Simulation summary

Crystal & Symmetry & Case & Method & Result & expt. \\
\hline
MgO & - & Au$_{Mg}$ center, x_Au = 12.5% & DFT-PBEsol & doped-site bond distance d$_{avg}$, averaged over the 6 nearest neighbours 2.276 angstrom; relative change in mean atomic volume 7.083 % & - \\
monoclinic ordered PtGe$_{0.375}$Si$_{0.625}$ & Pm & N$_{i}^{0}$ center, vs. pure elements, 32 atoms/cell & DFT-PBE & energy of formation 2.09 eV & - \\
VAsBr & P3m1 & sheet, 1 layer & PBE+D3(BJ) & total magnetic moment per atom 0.33 Bohr magnetons per atom & - \\
In & P63/mmc & (10-10) surface, 5.7 Å film & DFT-PBEsol & specific surface energy 0.43 J/m^2 & In (phase not stated): mean surface energy = 0.674 J/m² (high temperature, printed temperature unit doubtful) \\
orthorhombic MgZn$_2$O$_3$ & Imm2 & - & DFT-PBEsol & calculated VBM–CBM gap 1.40 eV & MgZn2O3 (alloy, P63mc): band gap = 3.99 eV (film, optical transmission) \\
zinc-blende Si$_{0.5}$Ge$_{0.5}$ & F$\bar{4}$3m & - & DFT (r2SCAN) & polycrystalline longitudinal elastic wave velocity v$_l$ 6.620 km s⁻¹; transverse sound velocity v$_t$ of the polycrystalline aggregate 4.039 km s⁻¹; Debye temperature (elastic) 478.3 K & - \\
rhombohedral Hf$_2$Zr$_2$NbN$_5$ & R3m & V$_{N}^{0}$ center (next to 3 Hf and 3 Nb), vs. pure elements, 40 atoms/cell & MACE-MPA-0 (machine-learned potential) & energy of formation 2.07 eV & - \\
ordered WTe$_{0.25}$S$_{1.75}$ & - & sheet & DFT-PBEsol & heat of formation -0.65 eV atom⁻¹ & - \\
CN₂Nb₂W & P3m1, trigonal & neutral v_Nb (next to 3 C and 3 N), 24-atom cell, μi = μi(pure element) & DFT-PBE & energy of formation 4.09 eV & - \\
scotlandite (PbSO$_3$) & - & (010) face, 10.6 Å thick film & DFT (r2SCAN) & mean nearest-neighbour distance 1.717 angstrom; vertical distance between the film's topmost and bottommost nuclei 10.29 angstrom; minimum nearest-neighbour distance 1.492 angstrom & - \\
SnGe3Si4C8 & R3m & - & PET-OMat-S (machine-learned potential) & V/N 11.8 Å3/atom & - \\
Pb2STe & R-3m & (11-20) surface, 8.7 Å film & hybrid DFT (HSE06) & electron affinity χ 3.41 eV & - \\